At the MACE-MPA-0 (machine-learned potential) level, TiMo2 [Fd-3m, no. 227] shows a Poisson's ratio (Hill average) of 0.344, a longitudinal speed of sound in a polycrystal of 6.176 km/s, a transverse speed of sound in a polycrystal of 3.012 km/s and an elastic Debye temperature of 394.2 K.
According to HSE12s, titanium orthosilicate (TiSiO4) [I-4, no. 82] (+3% biaxial strain parallel to (001)) has a calculated band gap of 6.01 eV.
At the HISS level, NiAs-type titanium monoselenide [P6_3/mmc, no. 194] (+2% biaxial strain in (11-20), no Poisson relaxation) shows a density of states within about 0.2 eV of the Fermi level of 0.285 states/eV per atom and a mean in-plane stress, positive in tension of 5.402 GPa.
According to DFT (PBEsol), Ti2CrH2 [I4/mmm, no. 139] has a volume of 9.6 Å³ per atom.
According to DFT (PBEsol), FeSi2 [Fm-3m] (remark: without LO-TO splitting) has a highest zone-center phonon of 327 cm⁻¹.
According to rVV10, ZrTeS4 [P2/m, no. 10] (remark: doubtful) has a hole mass (harmonic mean over directions) of 0.215 m_e.
According to SevenNet-l3i5 (machine-learned potential), Mg3Ti2 [R-3m, no. 166] has a volume of 20.3 Å³ per atom.
At the HSE06 hybrid DFT level, L12 Ni3Co [Pm-3m] shows a magnetic moment of 1.08 μB per atom. In experiments on Ni3Co (alloy, Fm-3m), the saturation moment per atom is 0.9625 μB (magnetic induction).
According to DFT (PBEsol), Cr2MoMn [R-3m, no. 166] (remark: doubtful: a reported test of magnetic order or of stability may not show what is said of it) has a largest spin moment on one atom of 1.226 μB.
According to DFT (PBEsol), TiHfAu [P-3m1] (remark: without LO-TO splitting) has a highest zone-center phonon of 257 cm⁻¹.
At the HISS+SOC level, Na3LuBr6 [R3] shows a calculated band gap of 6.10 eV.
At the DFT (PBEsol) level, ordered Fe3Sn0.5Ge0.5 [P4/mmm, no. 123] (at the lattice parameters of Fe6AlGe) shows a magnetic moment of 1.55 μB per atom.
According to mBEEF, VWRhAg [Pmmm] has a density of states within about 0.2 eV of the Fermi level of 0.668 states/eV per atom and a mean Fermi velocity of 4.075 10⁵ m/s.
According to HSE06 hybrid DFT, ordered In0.25Al0.75Sb0.5P0.5 [P3m1, no. 156] (uniaxial ε_[1-100] = +1.5%, ε_⊥ = 0) has a calculated band gap of 0.71 eV.
According to HSE06 hybrid DFT, Ti2W2Co2CuPt [Fmmm, no. 69] has a formation energy of 0.09 eV per atom.
At the DFT (PBEsol) level, BaCrF6 [R-3m, no. 166] (under 4 GPa pressure) shows a lowest optical phonon at the zone centre (negative if imaginary) of -52.65 cm⁻¹.
At the rMGGAC level, HInSe2 [R3m] shows a hole mass (harmonic mean over directions) of 0.865 m_e.
At the optB88-vdW level, Y2RuFeZn [Imm2, no. 44] shows a magnetic moment of 0.33 μB per atom.
According to DFT (PBEsol), Ti3WPt2 [P4/mmm, no. 123] has a lowest optical phonon at the zone centre (negative if imaginary) of 74.03 cm⁻¹.
According to BLYP, AgIr7 [P4/mmm, no. 123] has a calculated band gap of 0.00 eV.
At the HSE06 hybrid DFT level, AuSn2 [R-3m] (remark: doubtful; without LO-TO splitting) shows a highest zone-center phonon of 103 cm⁻¹.
At the HSE06 hybrid DFT level, BaScPt2Zn [I-4m2, no. 119] shows a density of states within about 0.2 eV of the Fermi level of 0.454 states/eV per atom.
According to AM05, zinc blende cadmium selenide (+2.4% biaxial strain in (110), no Poisson relaxation) has a calculated band gap of 0.37 eV. Experimentally, unstrained CdSe (zincblende, F-43m) has a band gap of 1.7 eV (300 K).
According to HSE06 hybrid DFT, PtCuZn [I4mm] has a calculated band gap of 0.00 eV.
At the r2SCAN meta-GGA level, D022 TaPd3 [I4/mmm, no. 139] (uniaxial ε_[100] = +3.6%, ε_⊥ = 0) shows a mean distance to the nearest neighbour of 2.787 Å, a shortest distance from Ta to its first shell of neighbours of 2.782 Å and a longest distance from Ta to its first shell of neighbours of 2.852 Å.
According to HSE06 hybrid DFT, Zr2Pt2GaSb [I-42d, no. 122] (under 4 GPa pressure) has a lowest optical phonon at the zone centre (negative if imaginary) of 105.8 cm⁻¹.
According to DFT (PBEsol), Ti3WCN3 [P4/mmm] has a formation energy of -1.33 eV per atom.
According to DFT (PBEsol), NaSr2InI6 [R3, no. 146] has a hole mass (harmonic mean over directions) of 4.770 m_e, a shear modulus (Hill average) of 3.99 GPa, a Young's modulus (Hill average) of 11.02 GPa, an elastic constant C11 of 20.45 GPa, an elastic constant C12 of 13.67 GPa and an elastic constant C13 of 13.57 GPa.
At the r2SCAN meta-GGA level, RhPt5 [Cmmm, no. 65] (+3% biaxial strain parallel to (010)) shows a lattice constant a of 4.031 Å, a lattice constant b of 11.29 Å, a lattice constant c of 4.037 Å, a density of 19.50 g/cm³, a mean distance to the nearest neighbour of 2.745 Å and a shortest distance from Pt to its first shell of neighbours of 2.745 Å.
According to PET-MAD-S 1.6 (machine-learned potential), In5GaSb6 [C222, no. 21] has a bulk modulus of 44 GPa.
At the DFT-LDA level, HfPtAg [I4mm, no. 107] shows a density of states within about 0.2 eV of the Fermi level of 0.346 states/eV per atom and a mean Fermi velocity of 5.661 10⁵ m/s.
According to EAM (force field), PtAg3 [Pm-3m, no. 221] (+2% biaxial strain in (111), no Poisson relaxation) (remark: without LO-TO splitting) has a highest zone-center phonon of 179 cm⁻¹.